First-principles data

With r²SCAN, we obtain for the (10-10) facet of GaN (8.3 Å film) an electron affinity of 3.82 eV. In the lab, it shows an electron affinity of 4.06 eV ((10-10) face, scanning tunnelling spectroscopy in vacuum). Calculations on a (0001) thin film of GeO2 (about 10 Å thick, with Se for the outermost O) with HSE06 (remark: doubtful: the step to a band edge, which was taken from another method's bands, may not hold here) yield an electron affinity of 5.38 eV. Calculations on the (11-20) facet of trigonal ordered Cd0.5Zn0.5Se (P3m1, #156) (6.2 Å film) with vdW-DF2 yield an electron affinity of 4.57 eV. With PW91, we obtain for the (001) facet of stishovite (O2Si) (6.7 Å film) an electron affinity of 4.66 eV. In experiments on O2Si (phase not stated), the electron affinity is 0.9 eV.